Calculations on ZrTiSi2 in P21/m with DFT (PBEsol) yield a mean atomic volume of 16.0 Å^3/atom. Calculations on Ag3Pd2Mg3 in P-62m with DFT (PBEsol) yield a mean atomic volume of 16.8 Å^3/atom. Calculations on Co4AsP3SeS3 in R3 with r2SCAN meta-GGA yield an electron effective mass of 3.32 m₀. With HISS+SOC, we obtain for ordered K2Te0.5Se0.5 in P4/mmm a mean atomic volume of 41.6 Å^3/atom. With r2SCAN meta-GGA, we obtain for Al2CuNiPt2Ti2 in P-4m2 (at 10 GPa) (remark: without LO-TO splitting) a highest phonon wavenumber at q = 0 (without LO–TO splitting) of 367 cm⁻¹. With PET-MAD-S 1.6+D3(BJ) (machine-learned potential), we obtain for Al4Ga3As7 in R3m a mean atomic volume of 22.5 Å^3/atom. With AFQMC, we obtain for PbZnF6 in R-3 a cohesion energy of 3.517 eV/atom. With r2SCAN+D3(BJ), we obtain for 2H-WSe2 in P63/mmc (-3% uniaxial strain along [0001], other dimensions held) a computed E_g (direct) of 1.568 eV. When unstrained WSe2 (2H, P63/mmc) is measured, the smallest direct gap is 1.73 eV. With r2SCAN meta-GGA, we obtain for Cd4ZnS4Te in I-4 a mean atomic volume of 25.7 Å^3/atom. Calculations on AgLaMgSi2 in I-4m2 with r2SCAN+rVV10 yield a N(E) within ~0.2 eV of E_F of 0.414 states/eV per atom. Calculations on AgBa2P in R3m with DFT (PBEsol) yield a single-crystal elastic constant C33 of 35.99 GPa, a single-crystal elastic constant C44 of 14.47 GPa, a polycrystalline Poisson's ratio ν (Hill average) of 0.290, a polycrystalline longitudinal sound velocity of 2.899 km s⁻¹, a polycrystalline transverse sound velocity of 1.577 km s⁻¹ and a Θ_D (elastic) of 158.1 K. With HSE06 hybrid DFT, we obtain for Tl3Y3S3TeSe2 in Cm a computed E_gap of 1.89 eV. Calculations on half-Heusler RhScTe (+2.25% biaxial strain in the (001) plane, other dimensions held) with TPSSh yield a computed E_g (direct) of 0.675 eV, a ΔE vs. the undeformed cell of 15.10 meV atom⁻¹ and an avg. in-plane stress (+ = tension) of 5.450 GPa. With r2SCAN meta-GGA, we obtain for Be3MgS2Te2 in R3m (remark: without LO-TO splitting) a highest phonon wavenumber at q = 0 (without LO–TO splitting) of 612 cm⁻¹. Calculations on Zr2HfB6 in P6/mmm with MACE-MPA-0 (machine-learned potential) yield a minimum optical phonon frequency ω_min at the Γ point (imaginary modes negative) of 178.3 cm⁻¹. With HSE06 hybrid DFT, we obtain for Zn2BeTe3 in P3m1 a computed E_gap of 2.69 eV. Calculations on GaAuPdHf in F-43m with HISS yield a N(E) within ~0.2 eV of E_F of 0.279 states/eV per atom and an average Fermi velocity of 8.320 10⁵ m/s. Calculations on SrBa2Cl6 in P-62m (+1.5% shear strain between [1-100] and [0001]) with DFT (PBEsol) yield a computed E_gap of 4.22 eV. With r2SCAN+rVV10, we obtain for 2H-tungsten telluride an average nearest-neighbor distance ⟨d_NN⟩ of 2.726 Å, a unit cell dimension a of 3.545 Å and a ⟨d_NN⟩ (Te site, 3-fold coordination) of 2.726 Å. Calculations on Ag2CdI4 in I-42m (+2.4% biaxial strain in the (100) plane) with r2SCAN+D4 yield a minimum optical phonon frequency ω_min at the Γ point (imaginary modes negative) of 27.49 cm⁻¹, a mean clamped-ion dielectric constant of 4.388 and an isotropically averaged refractive index n(λ → ∞) of 2.095. With DFT-LDA, we obtain for ZrNaPO5 in C2/c (remark: doubtful: it includes the strain energy of another functional's geometry) a formation energy from the elements of -3.06 eV/atom. With DFT (PBEsol), we obtain for CuGaC4N4 in P-43m a formation energy from the elements of 0.37 eV/atom. Calculations on NbLuSe4 in P2/c with HSE06 hybrid DFT yield a mean atomic volume of 24.4 Å^3/atom. With SCAN+rVV10, we obtain for Ti2SiAsTe2 in P-4m2 a formation energy from the elements of -0.68 eV/atom. Calculations on PdMoHf2 in Fm-3m with OFR2 yield a mean atomic volume of 17.5 Å^3/atom. With SCAN+rVV10, we obtain for Zn2HgS2Se in Imm2 a formation energy from the elements of -0.65 eV/atom. Calculations on NiPtRu2 in Cmmm (+2.4% biaxial strain in the (100) plane, other dimensions held) with r2SCAN meta-GGA yield a λ_e-ph of 0.884 and an electron MFP at room temperature of 2.421 nm. With r2SCAN+rVV10, we obtain for PbZrCaSrO6 in R3 (-0.8% uniaxial strain along [1-100]) a ΔE vs. the undeformed cell of 0.520 meV atom⁻¹ and a σ (uniaxial, tension positive) of -1.490 GPa. Calculations on cubic trisodium antimonide (-1% uniaxial strain along [001]) with MACE-MPA-0 (machine-learned potential) yield a mean atomic volume of 26.2 Å^3/atom. Measurements on unstrained Na3Sb (P63/mmc) find a volume of 29.48 Å³/atom (diffraction). With rVV10, we obtain for HgSn3Pb2Se6 in Cm (remark: doubtful) an electron effective mass of 0.18 m₀. With HSE06 hybrid DFT, we obtain for MgZn3STe3 in Pm a computed E_gap of 1.50 eV. With r2SCAN meta-GGA, we obtain for VZnAgS3O in P1 (remark: doubtful) an isotropically averaged refractive index n(λ → ∞) of 2.687.